When bismuth manganite (BiMnO3) (C2/c, #15) is calculated with r2SCANh, the calculated minimum direct energy gap is 1.34 eV. Experiment gives it a band gap of 0.9 eV (monoclinic distorted perovskite, powder, soft X-ray emission and absorption).

When wolframite indium tantalate (at the r2SCAN geometry) is calculated with QSGW with the vertex, the calculated minimum direct energy gap is 6.72 eV.

When natrotantite (Na2O11Ta4) (at the r2SCAN geometry) is calculated with B3LYP, the calculated minimum direct energy gap is 5.48 eV. In experiments on it, the smallest direct gap is 4.5 eV (powder, UV-vis diffuse reflectance).

When Ba3O15Sr2Ti5 (C2/m, #12) (at the r2SCAN geometry) is calculated with LC-ωPBE, the calculated minimum direct energy gap is 8.53 eV. When Ba0.6Sr0.4TiO3 (alloy, Pm-3m) is measured, the smallest direct gap is 3.55 eV (film, optical transmission).

We ran HSE06+D3 on Li2BeF4 (R-3) and found that its calculated minimum direct energy gap is 10.13 eV.

We ran r2SCAN0 on cubic CaZrO3 (Pm-3m) and found that its calculated minimum direct energy gap is 6.52 eV.

When B6BrK3O10 (R3m, #160) (at the r2SCAN geometry) is calculated with DD-RSH-CAM with spin-orbit coupling, the calculated minimum direct energy gap is 8.70 eV.

We ran HSE06, corrected for spin-orbit coupling on lead sesquioxide (Pb2O3) (P21/c, #14) and found that its calculated minimum direct energy gap is 2.25 eV.

We ran an optimally tuned hybrid with spin-orbit coupling on bytízite (Cu3SbSe3) (at the r2SCAN geometry) and found that its calculated minimum direct energy gap is 1.52 eV.

We ran G0W0 from r2SCAN on SSeZr (P3m1, #156) (r2SCAN+rVV10 optimized structure) and found that its calculated minimum direct energy gap is 2.26 eV.

We ran HISS on K2NiF4-type Ba2S4Zr (r2SCAN+rVV10 optimized structure) and found that its calculated minimum direct energy gap is 1.95 eV.

We ran rVV10 on monoclinic copper germanium sulfide and found that its calculated minimum direct energy gap is 0.11 eV. As measured, it has a band gap of 1.65 eV (powder, 295 K, quantum-efficiency edge).

We ran HISS on xenotime yttrium phosphate (at the r2SCAN geometry) and found that its calculated minimum direct energy gap is 9.06 eV. Measurements on it find a band gap of 8.1 eV.

When Rb4Ge(P2S6)2 (C2/c) (on the r2SCAN+rVV10 structure) is calculated with B3LYP, the calculated minimum direct energy gap is 3.48 eV.

When BrCsI2Pb (Pnma, #62) (r2SCAN+rVV10 optimized structure) is calculated with evGW0, the calculated minimum direct energy gap is 3.36 eV.

We ran B3LYP on double perovskite AlCa2O6Ta and found that its calculated minimum direct energy gap is 6.24 eV.

When Bi2Ge3O9 (P63/m) is calculated with HSEsol, the calculated minimum direct energy gap is 4.56 eV.

When monoclinic germanium phosphide is calculated with r2SCANh, the calculated minimum direct energy gap is 1.88 eV. When GeP (C2/m) is measured, the band gap is 0.9 eV.

We ran revPBE+D3 on filled skutterudite CeP12Ru4 and found that its calculated minimum direct energy gap is 0.19 eV. In the lab, CeP12Ru4 (Im-3) shows a band gap of 0.09 eV (filled skutterudite, resistivity).

We ran r2SCAN0 on chalcopyrite lithium gallium telluride (I-42d, #122) (r2SCAN+rVV10 optimized structure) and found that its calculated minimum direct energy gap is 3.54 eV. When LiGaTe2 (I-42d) is measured, the band gap is 2.41 eV.

When γ-Ag2WO4 (Fd-3m) (on the r2SCAN structure) is calculated with r2SCANh, the calculated minimum direct energy gap is 3.00 eV. In the lab, it shows a band gap of 3.21 eV (powder, diffuse reflectance).

We ran mTASK on cubic cesium silver bismuth bromide (r2SCAN+rVV10 optimized structure) and found that its calculated minimum direct energy gap is 3.36 eV. In experiments on Cs2AgBiBr6 (Fm-3m), the smallest direct gap is 2.5 eV (film, optical absorption).

When CuRbS3Zr (Cmcm, #63) is calculated with HSE06+D3, the calculated minimum direct energy gap is 1.47 eV. In the lab, CuRbS3Zr (Cmcm) shows a band gap of 1.44 eV (diffuse reflectance).

We ran revPBE+D3 on InNaTe2 (I4/mcm, #140) and found that its calculated minimum direct energy gap is 0.74 eV.